Calculated properties

PBEsol predicts that MgCo2F6 (P-31m, trigonal) has a net moment of 0.67 μB/atom. LDA (VWN) predicts that FeB (Pnma, orthorhombic) (collinear AFM, moments changing sign from one (010) plane to the next) has a net moment of 0.00 μB/atom. In experiments on FeB (beta-FeB type, Pnma), the saturation moment per atom is 0.55 μB (4 K, magnetometry). TM gives Mn3Si2Te6 (P-31c, trigonal) (remark: not the ground state) a net moment of 1.24 μB/atom. PBEsol gives Pr2CoCrO6 (R-3, rhombohedral) a net moment of 0.70 μB/atom. LDA predicts that PtFeCo6 (Cmmm, orthorhombic) has a net moment of 1.53 μB/atom. LAK predicts that TaCoNi2Al4 (P4/mmm) has a net moment of 0.19 μB/atom. PBEsol predicts that Sc2FeIr2CoAl2 (P-4m2) has a net moment of 0.07 μB/atom. LDA gives FePd7 (Fm-3m, cubic) (+2.25% biaxial strain parallel to (110), zero out-of-plane strain) a net moment of 0.63 μB/atom. r2SCAN gives CuMn2Se4 (Fd-3m, cubic) (parallel (FM) spin order) a net moment of 1.00 μB/atom. PBEsol gives EuHCl (P4/nmm, tetragonal) (-1% uniaxial deformation along [110]) a net moment of 2.33 μB/atom. r2SCAN predicts that Mn3Fe3PtNi (P4mm, tetragonal) has a net moment of 2.64 μB/atom. PBEsol predicts that Co5PtCu (I4mm, tetragonal) (under +0.75% shear between [110] and [001]) has a net moment of 1.22 μB/atom. MS-B86bl predicts that CoPd2 (Immm, orthorhombic) (+2.25% biaxial strain parallel to (001), zero out-of-plane strain) has a net moment of 0.90 μB/atom. PBEsol predicts that UCo5Si3 (P4/mmm, tetragonal) ((001)-plane biaxial strain: +2.25%) has a net moment of 0.63 μB/atom. rev-vdW-DF2 gives W2MoVTe8 (P3m1, trigonal) a net moment of 0.07 μB/atom. LDA gives RhFe (I41/amd) a net moment of 1.50 μB/atom. In experiments on RhFe (CsCl-type, Pm-3m), the saturation moment per atom is 1.85 μB (polycrystal, 52.0 at.% Rh; high-temperature ferromagnetic phase, extrapolated to 0 K, magnetization). mTASK predicts that Y2ZnMnO6 (C2/m, monoclinic) (magnetic ordering: ferromagnetic) has a net moment of 0.30 μB/atom. PBEsol predicts that Rb3FeO4 (I4/mmm, tetragonal) has a net moment of 0.62 μB/atom. r2SCAN gives Pd4PtNi5 (C2/m, monoclinic) (lattice parameters set to Fe4PtNi5 values) a net moment of 0.55 μB/atom. PBEsol predicts that FeGaSi (C2/m, monoclinic) has a net moment of 0.11 μB/atom. HSE06 gives CuMnO2 (P-1, triclinic) (+2% uniaxial deformation along [100]) a net moment of 0.00 μB/atom. r2SCAN gives Cr3Rh13 (Amm2, orthorhombic) (at 4 gigapascals) (remark: doubtful) a net moment of 0.28 μB/atom. vdW-DF-cx predicts that CrCo2Sn (Fm-3m, cubic) (lattice parameters set to CrRh2Sn values) has a net moment of 1.02 μB/atom. LDA gives rock-salt PuSb a net moment of 2.50 μB/atom. In experiments on it, the net moment is 0.335 μB/atom (by magnetisation measurements).